First-principles data

* manganese cobalt germanide Mn$_2$CoGe in P4/mmm: GGA-PBEsol magnetic moment per atom 1.29 Bohr magnetons per atom [experimental value: Mn2CoGe (F-43m): saturation moment per atom = 0.7475 μB (polycrystal, 5 K, SQUID)]
* magnesium manganese molybdenum oxide MgMnMo$_2$O$_8$ in P2: r²SCAN magnetic moment per atom 0.42 Bohr magnetons per atom
* Fe$_2$PtPdNi$_4$ intermetallic in P4/mmm: r²SCAN magnetic moment per atom 1.30 Bohr magnetons per atom
* Eu4PdCuZn2 in P-6m2: HSE06+D3(BJ) magnetic moment per atom 3.71 Bohr magnetons per atom
* Ca3NdPd4 in P4/mmm: r²SCAN magnetic moment per atom 0.42 Bohr magnetons per atom
* NiNO$_2$F$_6$ in Cmmm: rev-vdW-DF2 magnetic moment per atom 0.10 Bohr magnetons per atom
* CoCu$_3$Al$_4$ intermetallic in P4/mmm: N12 magnetic moment per atom 0.05 Bohr magnetons per atom
* Ca2MnS3 in C2/m: TASK magnetic moment per atom 0.00 Bohr magnetons per atom
* UIrGe2 in Immm: r²SCAN magnetic moment per atom 0.58 Bohr magnetons per atom
* alpha′-CoFe, +4.5% biaxial strain in the (110) plane: GGA-PBEsol magnetic moment per atom 2.26 Bohr magnetons per atom [experimental value: unstrained CoFe (CsCl type (B2), Pm-3m): saturation moment per atom = 2.35 μB (atomically ordered)]
* Fe$_5$Ga$_7$ intermetallic in I4mm: GGA-PBEsol magnetic moment per atom 0.70 Bohr magnetons per atom
* cesium rubidium manganese oxide CsRb$_2$MnO$_4$ in I-42m, at 1 GPa: GGA-PBEsol magnetic moment per atom 0.25 Bohr magnetons per atom
* LaMn$_2$SiN in Cmcm, +1.5% uniaxial strain along [100]: HSE magnetic moment per atom 0.00 Bohr magnetons per atom
* VCo intermetallic in Pm-3m, +3% uniaxial strain along [111], other dimensions held: DFT-LDA magnetic moment per atom 0.88 Bohr magnetons per atom
* hafnium iron oxide HfFe$_2$O in Cmmm, spins up-up-down: r²SCAN magnetic moment per atom 0.42 Bohr magnetons per atom
* rubidium erbium vanadium oxide Rb$_3$ErV$_2$O$_8$ in P-3m1, +1.2% biaxial strain in the (11-20) plane: r²SCAN (remark: not the ground state) magnetic moment per atom 0.21 Bohr magnetons per atom